First-principles data

1. orthorhombic NbTiMo4 (Cmmm, No. 65): DFT (PBEsol) bulk modulus B0 229 GPa
2. trigonal ordered Mg0.5Zn0.5S0.75Se0.25 (P3m1, No. 156): DFT (r2SCAN) mean atomic volume 22.0 Å^3/atom
3. cubic VMo2Mn (F-43m, No. 216): MS2 mean atomic volume 13.7 Å^3/atom
4. tetragonal Cr3WSb8 (P422, No. 89), -3.6% (110) biaxial strain: PET-OMat-S (machine-learned potential) (remark: without LO-TO splitting) top zone-centre optical mode 281 cm⁻¹
5. tetragonal Cd3SnTe4 (I-42m, No. 121): r2SCAN+SOC mean atomic volume 37.9 Å^3/atom
6. monoclinic BeCu2GeSe3S (Cm, No. 8): PET-OMAD-S (machine-learned potential) bulk modulus B0 74 GPa
7. tetragonal TaV5W2 (I4/mmm, No. 139): DFT (PBEsol) bulk modulus B0 228 GPa
8. tetragonal Al2BAs3 (I-4m2, No. 119), +0.75% (001) biaxial strain: hybrid DFT (HSE06) calculated Eg^dir 1.599 eV
9. hexagonal Nb4Cu3 (P6/mmm, No. 191): LAK density of states N(E) averaged over approximately EF ± 0.2 eV 0.825 states/eV per atom
10. cubic Rh7Ga (Fm-3m, No. 225): MS-B86bl (remark: doubtful) density of states N(E) averaged over approximately EF ± 0.2 eV 1.042 states/eV per atom
11. monoclinic InSb3STeSe4 (Cm, No. 8): optB88-vdW (remark: doubtful) hole effective mass (harmonic mean over directions) 0.322 mₑ
12. rhombohedral Cs2Rb2BeAsP (R3m, No. 160): DFT (PBEsol) (remark: doubtful) direction-averaged optical dielectric constant 4.954, long-wavelength index of refraction (isotropic average) 2.226
13. monoclinic Zn5Ge (C2/m, No. 12): HSE03 mean atomic volume 16.1 Å^3/atom
14. hexagonal Ti2Sn (P6_3/mmc, No. 194), -1.5% (0001) biaxial strain: DFT (r2SCAN) mean atomic volume 17.7 Å^3/atom; vs measured: unstrained Ti2Sn (P63/mmc): volume = 17.81 Å³/atom (diffraction)
15. rhombohedral ordered SnS0.2Te0.8 (R-3m, No. 166): MACE-MPA-0 (machine-learned potential) bulk modulus B0 40 GPa
16. Pd2CuSn4 (R-3m), at 3 GPa: r2SCAN+SOC mean atomic volume 20.2 Å^3/atom
17. trigonal ordered HfSSe0.5Te0.5 (P3m1, No. 156): r2SCAN+rVV10 (remark: without LO-TO splitting) top zone-centre optical mode 311 cm⁻¹
18. RhPt2Zn (Cmmm): DFT (r2SCAN) density of states N(E) averaged over approximately EF ± 0.2 eV 0.726 states/eV per atom, avg. Fermi velocity vF 5.434 10⁵ m/s
19. rock-salt NaBr (Fm-3m), +2.25% shear strain between [110] and [001]: hybrid DFT (HSE06) calculated bandgap energy 5.29 eV; vs measured: unstrained NaBr (NaCl structure, Fm-3m): band gap = 7.5 eV (approximate value)
20. tetragonal TaPd2Cu (I4/mmm, No. 139): r2SCAN+SOC density of states N(E) averaged over approximately EF ± 0.2 eV 0.471 states/eV per atom, avg. Fermi velocity vF 2.641 10⁵ m/s
21. FrScTe2 (P63/mmc): SCAN formation energy -1.37 eV per atom
22. monoclinic K4Pd2S3O3 (Cm, No. 8): SevenNet-l3i5 (machine-learned potential) polycrystalline transverse sound velocity 2.059 km/s, Debye temperature from elastic constants 252.8 K
23. CuIn2 (I4/mcm), on the lattice of AuIn2: DFT (r2SCAN) frequency of the lowest Γ-point optical mode (negative values denote imaginary frequencies) 30.41 cm⁻¹
24. HfZrTiSe6 (P3m1): SevenNet-0 (machine-learned potential) (remark: doubtful: it includes the strain energy of another functional's geometry) formation energy -1.25 eV per atom
25. trigonal MgO (P3m1, No. 156): r2SCAN+D3(BJ)+SOC mean atomic volume 11.7 Å^3/atom; vs measured: MgO (Fm-3m): volume = 9.33 Å³/atom (diffraction)
26. MoPt2Al (P4/mmm): AM05 density of states N(E) averaged over approximately EF ± 0.2 eV 0.723 states/eV per atom, avg. Fermi velocity vF 4.317 10⁵ m/s
27. tetragonal Ti2NbSn (P4/mmm, No. 123): DFT (PBEsol) resistivity ρ at 300 K 27.5 μΩ-cm
28. rhombohedral SnZnS2 (R3m, No. 160), +0.75% (0001) biaxial strain: hybrid DFT (HSE06) calculated Eg^dir 1.723 eV
29. tetragonal Ba2ScTaO6 (P4/mmm, No. 123): DFT (LDA) calculated Eg^dir 2.736 eV; vs measured: Ba2ScTaO6 (Fm-3m): band gap = 4.66 eV (powder, diffuse reflectance)
30. RbLiPtF6 (P312): DFT (PBEsol) mean atomic volume 16.6 Å^3/atom
31. tetragonal Li2PbGeSe4 (I-42m, No. 121): vdW-DF3-opt2 calculated Eg^dir 1.531 eV
32. H5NBr2 (Imm2), at 4 GPa: HSE06+D3 distance from bromine to the furthest atom in its first coordination sphere 2.026 Å, relative change in volume ΔV/V0 -17.79 %